Simulation summary

* hafnon (HfSiO4), (100) facet: DD-RSH-CAM, as a correction to r2SCAN+rVV10 ionisation energy by DD-RSH-CAM 10.19 eV, electron affinity by DD-RSH-CAM 1.19 eV
* ordered Ga0.5Al0.5N (P3m1), (10-10) facet, atoms: as cut: DD-RSH-CAM, as a correction to r2SCAN+rVV10 (remark: from the mean of two faces 0.6 eV apart) ionisation energy by DD-RSH-CAM 6.53 eV, electron affinity by DD-RSH-CAM 1.61 eV
* CaSnF6 (R-3), (01-12) surface: DD-RSH-CAM, as a correction to r2SCAN+rVV10 ionisation energy by DD-RSH-CAM 14.99 eV, electron affinity by DD-RSH-CAM 2.28 eV
* Mg2NCl (R-3m), (10-14) facet: DD-RSH-CAM, as a correction to r2SCAN ionisation energy by DD-RSH-CAM 5.99 eV, electron affinity by DD-RSH-CAM 1.44 eV
* Tl2SiS3 (P-1), (010) facet: DD-RSH-CAM, as a correction to r2SCAN+rVV10 ionisation energy by DD-RSH-CAM 5.40 eV, electron affinity by DD-RSH-CAM 2.54 eV
* ordered Mg0.2Zn0.8O (P3m1), (10-10) facet: DD-RSH-CAM, as a correction to r2SCAN+rVV10 (remark: from the mean of two faces 0.6 eV apart) ionisation energy by DD-RSH-CAM 7.79 eV, electron affinity by DD-RSH-CAM 3.40 eV; vs experiment: Mg0.2Zn0.8O (P63mc): electron affinity = 3.7 eV (film, UPS and UV-vis Tauc gap)
* δ′-SrSiO3, (001) facet: DD-RSH-CAM, as a correction to r2SCAN+rVV10 ionisation energy by DD-RSH-CAM 9.00 eV, electron affinity by DD-RSH-CAM 0.17 eV
* Ag3InGa2S6 (I-4), (103) facet: DD-RSH-CAM, as a correction to r2SCAN+rVV10 ionisation energy by DD-RSH-CAM 6.72 eV, electron affinity by DD-RSH-CAM 4.15 eV
* cristobalite-type BAsO4, (100) facet: DD-RSH-CAM, as a correction to r2SCAN+rVV10 ionisation energy by DD-RSH-CAM 13.08 eV, electron affinity by DD-RSH-CAM 3.61 eV
* BiTaO4 (Pnna), (010) surface: DD-RSH-CAM, as a correction to r2SCAN ionisation energy by DD-RSH-CAM 6.39 eV, electron affinity by DD-RSH-CAM 1.17 eV
* ordered MgTe0.8Se0.2 (P3m1), (10-10) facet: DD-RSH-CAM, as a correction to r2SCAN+rVV10 ionisation energy by DD-RSH-CAM 6.67 eV, electron affinity by DD-RSH-CAM 3.29 eV
* MgGa2GeN4 (I-42m), (110) facet: DD-RSH-CAM, as a correction to r2SCAN (remark: from the mean of two faces 0.9 eV apart) ionisation energy by DD-RSH-CAM 6.82 eV, electron affinity by DD-RSH-CAM 2.92 eV
* In6MoO12 (R-3), (0001) surface, against: water: DD-RSH-CAM, as a correction to r2SCAN ionisation energy by DD-RSH-CAM 8.59 eV, electron affinity by DD-RSH-CAM 4.07 eV
* AgAsF6 (R-3), (20-25) surface: DD-RSH-CAM, as a correction to r2SCAN+rVV10 (remark: a learned potential puts a cut that couldn't be used 0.35 J/m² lower) ionisation energy by DD-RSH-CAM 10.67 eV, electron affinity by DD-RSH-CAM 2.32 eV
* Zn2SiS4 (I-42m), (112) facet: DD-RSH-CAM, as a correction to r2SCAN (remark: from the mean of two faces 0.8 eV apart) ionisation energy by DD-RSH-CAM 8.45 eV, electron affinity by DD-RSH-CAM 3.61 eV
* La3GaO6 (Cmc21), (110) facet: DD-RSH-CAM, as a correction to r2SCAN+rVV10 ionisation energy by DD-RSH-CAM 6.44 eV, electron affinity by DD-RSH-CAM -0.32 eV